Formula, Space group, System, lab value, Method, Remark, Result
MgCo₆Ge₃Si₃, P6̄m2, -, -, PET-OMat-S (machine-learned potential), -, C44 74.45 GPa
Mg₅Zn₂O₇, I4/mmm, -, -, rigid-ion Morse (force field), -, C44 109.9 GPa
rock-salt VN, Fm-3m, -, "Debye temperature = 420 K (calorimetric); VN (Fm-3m): C44 = 133 GPa (film, line-focus acoustic microscopy), Poisson's ratio = 0.256 (film, VRH average of measured elastic constants)", PW91, -, C44 128.3 GPa; ν (Hill average) 0.284; vL (polycrystal) 9.331 km/s; polycrystalline shear wave velocity 5.128 km/s; Debye temperature from elastic wave velocities 824.9 K
Pt₂NI, P4̄m2, -, -, PBEsol, -, C44 -2.23 GPa
wurtzite CdO, -, -, "CdO (NaCl structure, Fm-3m): Debye temperature = 255 K (diffraction, neutral-atom scattering factors, X-ray Debye-Waller factors)", PBEsol, -, C44 17.86 GPa; ν (Hill average) 0.425; vL (polycrystal) 4.360 km/s; polycrystalline shear wave velocity 1.577 km/s; Debye temperature from elastic wave velocities 210.3 K
CuAlSn₂O₆, R3, -, -, MACE-MPA-0 (machine-learned potential), -, C44 54.45 GPa; ν (Hill average) 0.327; vL (polycrystal) 6.362 km/s; polycrystalline shear wave velocity 3.226 km/s; Debye temperature from elastic wave velocities 479.6 K
ZrNi₆Ge₃Si₃, P6̄m2, -, -, PET-OMat-S (machine-learned potential), -, C44 68.04 GPa
ZnIn2HfO6, R-3, -, -, SevenNet-l3i5 (machine-learned potential), -, C44 49.41 GPa; ν (Hill average) 0.324; vL (polycrystal) 5.256 km/s; polycrystalline shear wave velocity 2.681 km/s; Debye temperature from elastic wave velocities 380.5 K
ZnHg₄S₅, I4̄m2, -, -, PBEsol, -, C44 27.00 GPa; ν (Hill average) 0.369; vL (polycrystal) 3.512 km/s; polycrystalline shear wave velocity 1.598 km/s; Debye temperature from elastic wave velocities 185.9 K
Li₂BC₂, I4/mmm, -, -, SevenNet-l3i5 (machine-learned potential), -, C44 10.61 GPa; ν (Hill average) 0.327
Ga₂PSb, P4̄m2, in the In₂PSb lattice, -, PBE, doubtful, C44 24.78 GPa; ν (Hill average) 0.012; vL (polycrystal) 3.487 km/s; polycrystalline shear wave velocity 2.451 km/s; Debye temperature from elastic wave velocities 251.4 K
SiSn, P63/mmc, -, -, PET-OMAD-S (machine-learned potential), -, C44 26.03 GPa
1T-HfSe₂, P3̄m1, -, -, PET-MAD-S 1.6+D3(BJ) (machine-learned potential), -, C44 14.58 GPa; ν (Hill average) 0.221
La3AlO6, R32, -, -, SevenNet-l3i5 (machine-learned potential), -, C44 43.15 GPa; ν (Hill average) 0.332; vL (polycrystal) 5.429 km/s; polycrystalline shear wave velocity 2.724 km/s; Debye temperature from elastic wave velocities 363.7 K
InBSb₂, R3m, -, -, PET-OMat-S (machine-learned potential), -, C44 18.22 GPa; ν (Hill average) 0.352; empirically predicted hardness HV 2.320 GPa; vL (polycrystal) 3.376 km/s; polycrystalline shear wave velocity 1.612 km/s; Debye temperature from elastic wave velocities 182.4 K
BiInSe2Te, R3m, -, -, PET-OMAD-S+D3(BJ) (machine-learned potential), -, C44 27.13 GPa; ν (Hill average) 0.279
InGa₃Al₂P₆, P3m1, -, -, SevenNet-0 (machine-learned potential), -, C44 25.04 GPa; ν (Hill average) 0.324; empirically predicted hardness HV 4.345 GPa; vL (polycrystal) 5.542 km/s; polycrystalline shear wave velocity 2.829 km/s; Debye temperature from elastic wave velocities 338.3 K
BaSr₃, Fm3̄m, -, -, PBEsol, -, C44 12.86 GPa; ν (Hill average) 0.274
Li₂PbGa, P4/mmm, -, -, PET-OMAD-S (machine-learned potential), -, C44 25.39 GPa; ν (Hill average) 0.286; vL (polycrystal) 2.962 km/s; polycrystalline shear wave velocity 1.621 km/s; Debye temperature from elastic wave velocities 203.5 K
ZrMoN₂, P6̄, -, -, SevenNet-l3i5 (machine-learned potential), -, C44 69.87 GPa; ν (Hill average) 0.398; vL (polycrystal) 6.686 km/s; polycrystalline shear wave velocity 2.751 km/s; Debye temperature from elastic wave velocities 406.3 K
HfZrSnO6, P3m1, -, -, MACE-MPA-0 (machine-learned potential), -, C44 167.1 GPa
Fe3TeO6, R3, -, -, SevenNet-l3i5 (machine-learned potential), -, C44 22.52 GPa; ν (Hill average) 0.343; vL (polycrystal) 4.806 km/s; polycrystalline shear wave velocity 2.347 km/s; Debye temperature from elastic wave velocities 346.3 K
CaCo₂Se₄, Fd3̄m, -, -, PBEsol, -, C44 27.97 GPa; ν (Hill average) 0.416
CdCuO₂, P3m1, -, -, MACE-MPA-0 (machine-learned potential), -, C44 8.93 GPa; ν (Hill average) 0.428; vL (polycrystal) 4.372 km/s; polycrystalline shear wave velocity 1.552 km/s; Debye temperature from elastic wave velocities 216.8 K
CuSe, F4̄3m, -, -, PBEsol, -, C44 16.17 GPa; ν (Hill average) 0.440; vL (polycrystal) 3.957 km/s; polycrystalline shear wave velocity 1.294 km/s; Debye temperature from elastic wave velocities 162.2 K
TaNb₄N₅, P6̄m2, -, -, PET-OMat-S (machine-learned potential), -, C44 198.1 GPa
CaAu₂ZrSn₂, R3m, -, -, SevenNet-l3i5 (machine-learned potential), -, C44 19.58 GPa; ν (Hill average) 0.366; vL (polycrystal) 3.291 km/s; polycrystalline shear wave velocity 1.510 km/s; Debye temperature from elastic wave velocities 174.1 K
Zn6As3P, R-3m, -, -, PET-MAD-S 1.6 (machine-learned potential), -, C44 28.93 GPa
GaSbO₄, P3₁21, -, -, MACE-MPA-0 (machine-learned potential), -, C44 15.23 GPa; ν (Hill average) 0.287; vL (polycrystal) 3.061 km/s; polycrystalline shear wave velocity 1.673 km/s; Debye temperature from elastic wave velocities 220.0 K
Hf₂MoN₃, P3̄m1, -, -, PET-MAD-S 1.6 (machine-learned potential), -, C44 173.6 GPa; ν (Hill average) 0.326; vL (polycrystal) 5.490 km/s; polycrystalline shear wave velocity 2.787 km/s; Debye temperature from elastic wave velocities 416.4 K
body-centered tetragonal In, -, -, "C44 = 6.51 GPa (single crystal, 300 K)", r2SCAN, -, C44 9.80 GPa
TiO₂, P4₂/mnm, in the SnO₂ lattice, "unstrained TiO2 (rutile, P42/mnm): Poisson's ratio = 0.29, longitudinal speed of sound = 9.26 km/s (polycrystal, Hill average from single-crystal data), transverse speed of sound = 5.04 km/s (isotropic polycrystalline average), Debye temperature = 752 K (350 to 700 K, calorimetric, average from high-temperature heat capacity, heat capacity Debye fit)", rigid-ion Morse (force field), -, C44 54.84 GPa; ν (Hill average) 0.246; vL (polycrystal) 7.296 km/s; polycrystalline shear wave velocity 4.237 km/s; Debye temperature from elastic wave velocities 612.0 K